Calculated properties

[HSE06 hybrid DFT] strontium yttrium gold selenide SrYAuSe3 [P2_1/m, #11], (0 1 0) surface, 4.1 Å film: calculated energy band gap = 2.22 eV
[HSE06 hybrid DFT] AlB5N6 [C2, #5]: calculated energy band gap = 5.03 eV
[PET-MAD-S 1.6+D3(BJ) (machine-learned potential)] C3NH5Br [P-1, #2]: atomic volume = 10.6 Å³ per atom; vs experimental value: volume = 10.66 Å³/atom (100 K, diffraction)
[mBEEF] intermetallic BaMg2AuAg [I4mm, #107]: near-Fermi-level density of states (DOS, window half-width ≈ 0.2 eV) = 0.472 states/eV per atom
[GGA-PBEsol] gallium aluminum arsenide Ga3AlAs4 [P3m1, #156], (11-20) surface, 6.0 Å film: ionization potential (IP) = 5.38 eV
[HSE06 hybrid DFT] Lu2GeSiO7 [Cm, #8], neutral oxygen-site vacancy (site 1 of 5), 33-atom cell, from the pure elements: defect formation enthalpy ΔHf = 4.17 eV
[BEEF-vdW] L12 Fe3Pt [Pm-3m]: near-Fermi-level density of states (DOS, window half-width ≈ 0.4 eV) = 1.109 states/eV per atom, spin polarization around the Fermi energy = -44.64 %, largest single-site spin moment (m_max) = 2.639 μ_B; vs experimental value: ordered moment = 2.7 μB (for Fe)
[r2SCAN meta-GGA] La6IrCo [R-3]: calculated energy band gap = 0.00 eV
[GGA-PBEsol] intermetallic CuAl7 [Cm, #8]: near-Fermi-level density of states (DOS, window half-width ≈ 0.4 eV) = 0.349 states/eV per atom
[DFT-LDA] CsCl-type RuTi: near-Fermi-level density of states (DOS, window half-width ≈ 0.4 eV) = 0.304 states/eV per atom
[GGA-PBEsol] Zr6PdSn2 [P31m], neutral Sn vacancy, 27-atom cell: near-Fermi-level density of states (DOS, window half-width ≈ 0.4 eV) = 1.069 states/eV per atom
[HSE06 hybrid DFT] Cs2RuCl6 [Fm-3m], (110) surface, 10.7 Å film: calculated energy band gap = 1.49 eV